{"formula": "CuAlTe2 (copper aluminium ditelluride)", "sg": "R3m", "xc": "DFT (PBE)", "formation energy per atom [eV atom⁻¹]": -0.21}
{"formula": "Pb7S4Se3", "sg": "R-3m", "case": "R-3m ordering, 43% unlike pairs", "xc": "PET-OMat-S (machine-learned potential)", "cell volume per atom [Å³ per atom]": 28.3}
{"formula": "V6PN2", "sg": "P-31m", "case": "+6.75% shear deformation between [11-20] and [1-100]", "xc": "DFT (PBEsol)", "electronic density of states near the Fermi level (within about 0.2 eV) [states/eV per atom]": 0.749, "total energy per atom referenced to zero strain [meV/atom]": 11.59, "shear stress [GPa]": 4.425}
{"formula": "ordered AlP0.5As0.5", "sg": "R3m", "case": "+0.5% strain applied along the [0001] axis", "xc": "DFT-LDA", "computed smallest valence-to-conduction band gap at the same k-point [eV]": 2.116}
{"formula": "ZnHfO3", "sg": "R32", "xc": "DFT (PBEsol)", "computed smallest valence-to-conduction band gap at the same k-point [eV]": 3.532}
{"formula": "InGaP2", "sg": "Cm", "case": "at 0.5 GPa", "xc": "PBE+D3", "cell volume per atom [Å³ per atom]": 23.3}
{"formula": "SiO2 (silicon(IV) oxide)", "sg": "P6222", "case": "-1.5% strain applied along the [0001] axis", "xc": "PET-MAD-S 1.6 (machine-learned potential)", "cell volume per atom [Å³ per atom]": 13.6, "experiment": "unstrained SiO2 (P6222): volume 13.23 Å³/atom (diffraction)"}
{"formula": "MoTi3Hf2N6", "sg": "Cm", "xc": "DFT (PBEsol)", "electronic density of states near the Fermi level (within about 0.4 eV) [states/eV per atom]": 0.409}
{"formula": "Bi5SbSeTe8", "case": "2D sheet, uniaxial strain of +0.75% parallel to the shortest primitive vector", "xc": "MACE-MPA-0 (machine-learned potential)", "total energy per atom referenced to zero strain [meV/atom]": 0.260, "in-plane uniaxial stress (+ tensile, − compressive) [N/m]": 0.338}
{"formula": "orthorhombic barium difluoride", "xc": "DFT (PBEsol)", "remark": "without LO-TO splitting", "highest-frequency Γ mode without LO–TO splitting [cm^-1]": 335, "experiment": "BaF2 (fluorite, Fm-3m): highest zone-centre phonon 240.9 cm⁻¹ (single crystal, 300 K, Raman spectroscopy)"}
{"formula": "TaTi", "sg": "P-3m1", "xc": "DFT (PBE)", "cell volume per atom [Å³ per atom]": 18.1}
{"formula": "CoHf4P", "sg": "P4/mcc", "xc": "DFT (PBE)", "cell volume per atom [Å³ per atom]": 17.9}
{"formula": "Ag3NaS2", "sg": "Fd-3m", "xc": "MACE-MPA-0 (machine-learned potential)", "cell volume per atom [Å³ per atom]": 20.3, "experiment": "volume 19.66 Å³/atom (diffraction)"}
{"formula": "bismuthinite (bismuth sulphide)", "sg": "Pnma", "case": "(001) plane strained biaxially by -2.4%", "xc": "PBE+D3(BJ)", "cell volume per atom [Å³ per atom]": 23.5, "experiment": "unstrained Bi2S3 (Pnma): volume 24.91 Å³/atom (diffraction)"}
{"formula": "Al2GaScN4", "sg": "P4mm", "xc": "PET-OMat-S (machine-learned potential)", "Voigt–Reuss–Hill shear modulus [GPa]": 153.7, "Young's modulus E in the Hill approximation [GPa]": 370.8, "c11 [GPa]": 449.7, "c12 [GPa]": 31.36, "c13 [GPa]": 144.4, "c33 [GPa]": 353.5}
{"formula": "Zr2SnPbO6", "sg": "P4/mmm", "xc": "revTPSS", "remark": "doubtful", "direction-averaged hole mass mh (harmonic mean) [m_e]": 0.415}
{"formula": "Cu2FeSnS4 (copper iron tin sulphide)", "sg": "Fmm2", "case": "+2.25% shear deformation between [010] and [100]", "xc": "r2SCAN meta-GGA", "highest spin magnetic moment among all atomic sites [μB]": 3.103}
{"formula": "MoTaSe4", "sg": "P-3m1", "case": "(0001) plane strained biaxially by +1.5%", "xc": "PBE+D3(BJ)", "out-of-plane strain ε⊥ for the (0001) orientation [%]": -0.509}
{"formula": "ZnAgLaAs2", "sg": "P3m1", "case": "+1.8% shear deformation between [1-100] and [0001]", "xc": "MACE-MPA-0 (machine-learned potential)", "remark": "without LO-TO splitting", "highest-frequency Γ mode without LO–TO splitting [cm^-1]": 177}
{"formula": "K2ZnH2Br2", "sg": "P4/mmm", "xc": "HSE03", "computed smallest valence-to-conduction band gap at the same k-point [eV]": 3.752}
{"formula": "SiGe5P8", "sg": "Pm", "xc": "PET-OMat-S (machine-learned potential)", "cell volume per atom [Å³ per atom]": 23.3}
{"formula": "BaNi2GePb", "sg": "I4mm", "xc": "WC", "electronic density of states near the Fermi level (within about 0.2 eV) [states/eV per atom]": 0.683}
{"formula": "zinc-blende ZnSe", "sg": "F-43m", "xc": "MACE-MPA-0 (machine-learned potential)", "formation energy per atom [eV atom⁻¹]": -0.73, "experiment": "formation enthalpy -163 kJ/mol, or -0.8447 eV/atom (298 K)"}
{"formula": "Mo4HfZrN6", "sg": "P-3m1", "xc": "DFT (PBE)", "computed bandgap [eV]": 0.00}
{"formula": "Ru2La2I", "sg": "P63/mmc", "xc": "DFT (PBE)", "cell volume per atom [Å³ per atom]": 29.2}
{"formula": "Cd3Cs2As2Se", "sg": "P6/mmm", "xc": "PET-OMat-S+D3(BJ) (machine-learned potential)", "formation energy per atom [eV atom⁻¹]": 0.19}
{"formula": "ordered Sn0.5Ge0.5", "sg": "P3m1", "xc": "DFT (PBE)", "electronic density of states near the Fermi level (within about 0.2 eV) [states/eV per atom]": 0.536, "average vF [10⁵ m/s]": 9.613}
{"formula": "ordered Sc0.75Al0.25N", "sg": "Cmmm", "xc": "GW (G₀W₀@PBE)", "computed smallest valence-to-conduction band gap at the same k-point [eV]": 1.200}
{"formula": "SnOsSe", "sg": "Pmn21", "xc": "DFT (PBEsol)", "remark": "without LO-TO splitting", "highest-frequency Γ mode without LO–TO splitting [cm^-1]": 278}
{"formula": "ordered Mg0.5Zn0.5O", "sg": "R3m", "xc": "DFT-LDA", "average high-frequency dielectric constant": 3.912}
{"formula": "YNaC2O6", "sg": "C2", "case": "+0.8% strain applied along the [100] axis", "xc": "MACE-MPA-0 (machine-learned potential)", "cell volume per atom [Å³ per atom]": 12.6}
{"formula": "ZnSiN2", "sg": "P-6m2", "xc": "DFT-LDA", "electronic density of states near the Fermi level (within about 0.2 eV) [states/eV per atom]": 0.272, "average vF [10⁵ m/s]": 5.269}